When the (10-10) surface of AuCuSn2 in P-3m1 (14.7 Å film) is calculated with RPBE, the surface formation energy is 0.62 J m⁻².
When the (110) surface plane of vacancy-ordered double perovskite Cs2PbCl6 in Fm-3m, No. 225 (7.7 Å thin film) is calculated with PBE, the VBM depth below vacuum is 7.29 eV.
When cubic perovskite KMnF3 in Pm-3m is calculated with PBE, the average volume per atom is 15.3 Å3/atom. Experimentally, it has a volume of 14.70 Å³/atom (298 K, diffraction).
We ran PBEsol on the (10-10) surface of β-Nb2N in P-31m (9.1 Å film) and found that its mean NN distance is 2.093 Å, its z_max − z_min of the slab's atomic positions is 7.583 Å and its minimum distance between any two atoms is 2.003 Å.
When a neutral V_As center in CrZn3As2Cl2 in Cmm2, No. 35 (32-site supercell, all Δμ = 0 relative to the elemental phases) is calculated with LDA (remark: doubtful: it includes the strain energy of another functional's geometry), the E_f is 1.77 eV.
We ran PBEsol on CoPtNi2Si4 in Pm, No. 6 and found that its computed energy gap is 0.00 eV.
When a S_As center (next to 4 Ga) in InGa2As3 in Cm, No. 8 (+0.8% biaxial strain in the (10-10) plane (cubic {211}), 1 in 12 substituted) is calculated with PET-MAD-S 1.6 (machine-learned potential), the substitution energy is -0.11 eV.
When the (110) surface plane of VMn in Pm-3m, No. 221 (15.9 Å thin film) is calculated with PBEsol (remark: doubtful), the computed energy gap is 0.00 eV.
When K2AgSb in Cmcm, No. 63 is calculated with PBE, the max. Γ phonon freq. (computed cell) is 182.1 1/cm.
When the (001) surface of cubic NiP2 in Pa-3 (8.1 Å film) is calculated with r²SCAN, the work function φ is 5.08 eV.
We ran WC on the (100) surface of γ-TiCu in P4/nmm (7.7 Å film) (remark: doubtful: it includes the strain energy of another functional's geometry) and found that its surface formation energy is 2.29 J m⁻².
We ran PBE on the (110) surface of CaGa2C2 in P2/m (7.7 Å film) and found that its surface formation energy is 0.34 J m⁻².
When a neutral V_S center in ZrTiS2Se2 in P-3m1, No. 164 (24-atom simulation cell) is calculated with PBE+D3(BJ), the average outward displacement of the defect's nearest neighbors is 0.259 Å and the largest displacement of a host atom is 0.269 Å.
When the (11-20) surface plane of Pb2SSe in P3m1, No. 156 (5.0 Å thin film) is calculated with HSE06@PBE, the computed minimum direct band gap is 2.385 eV. Measurements on bulk PbS0.5Se0.5 (alloy, Fm-3m) find a band gap of 0.33 eV (300 K).
When the (110) surface plane of Ru2PtCoAl2 in P4mm, No. 99 (8.2 Å thin film) is calculated with PBE, the electronic density of states near the Fermi level (within about 0.2 eV) is 0.971 states/eV per atom, the spin polarisation of the electronic states near the Fermi level is 5.42 % and the maximum site-projected spin moment is 1.336 Bohr magnetons.
When YScAl4N6 in Cm is calculated with PBE, the hole conductivity effective mass (directional harmonic mean) is 0.478 m_0, the G_Hill is 108.9 GPa, the Young's modulus (Voigt–Reuss–Hill average) is 272.9 GPa, the max. Γ phonon freq. (computed cell) is 754.8 1/cm, the enthalpy of mixing ΔH_mix from the C2/m end members YSc5N6 and YAl5N6 is 64.07 meV/atom and the VRH Poisson's ratio is 0.253.
When a 2D form of Ta2Se5 in Pmmn, No. 59 (1 monolayer) is calculated with PBE+D3(BJ), the formation energy from the elements is -0.24 eV/atom.
When a 2D form of arsenolamprite (As) (2 monolayers) is calculated with LDA, the conduction band minimum below the vacuum level is 4.37 eV.
We ran PBE+D3(BJ) on a 2D form of NbWSe4 in Pmmn, No. 59 (1 monolayer) and found that its mean NN distance is 2.552 Å, its thickness between the outermost atoms is 3.438 Å, its cell parameter a is 3.367 Å and its lattice constant b is 5.826 Å.
We ran PBEsol on fluorite-type SrF2 and found that its formation energy from the elements is -4.11 eV/atom. Experiment gives it a formation enthalpy of -289 kcal/mol (298 K).
When a Mg_Al center (site 2 of 4) in InAl2Sb3 in P1, No. 1 (substituted fraction x = 1/8) is calculated with r²SCAN, the cell parameter a is 4.473 Å, the lattice constant b is 7.686 Å, the c lattice constant is 11.88 Å, the average bond length at the dopant site (4 nearest neighbors) is 2.776 Å and the ΔV_atom/V_atom is 0.973 %.
We ran HSE06@PBE on a slab model of the (0001) surface of SiO2 (~13 Å thick, outermost O replaced by S) and found that its conduction band minimum below the vacuum level is 3.69 eV.
We ran PBE on the (11-20) surface plane of AlN (9.4 Å thin film) and found that its computed energy gap is 2.94 eV. Experiment gives bulk AlN (wurtzite, P63mc) a band gap of 6.28 eV (300 K).
We ran PBE+D4 on the (11-20) surface plane of MgCdTe2 in R3m, No. 160 (6.9 Å thin film) and found that its conduction band minimum below the vacuum level is 3.49 eV.